compound; symmetry; system; theory; remark; result; measured
Ge (germanium); Ia-3, No. 206; -; revTPSS; -; N(E) within ~0.4 eV of EF 0.213 states/eV per atom; -
Nb2Se3; P21/m; (010) surface, 5.2 Å film; r2SCAN+D3(BJ)-ATM; -; calculated band gap 0.36 eV; bulk Nb2Se3 (P21/m): band gap = 0 eV (a metal, no gap)
MgZn4S4Se; R3m, No. 160; neutral Zn vacancy defect (Vac_Zn) (site 3 of 4), 30-atom cell; DFT (PBEsol); doubtful: the moment doesn't fit the electron count, so bands are partly filled on this k-mesh; "total magnetization of the cell 0.535 μB; max. atomic spin moment ms 0.111 μB"; -
(010) β-NbNO surface; -; 10.0 Å film; DFT (PBEsol); -; electron affinity 2.26 eV; -
Ga7As2P2Sb3; P1, No. 1; -; DFT (PBE); -; mean P–neighbor distance (4 nearest neighbors) 2.420 angstrom; -
AuH4CoO4; P-1; sheet, 2 layers; rVV10; -; calculated direct band gap 0.810 eV; -
BaGeF6 (barium hexafluorogermanate); R-3m, No. 166; (11-20)-oriented surface, 3.7 Å film; DFT (PBE); -; ionization potential (IP) 8.74 eV; -
InTe; P-6m2; sheet, 2 layers; HSE06@PBE; -; electron affinity 3.82 eV; -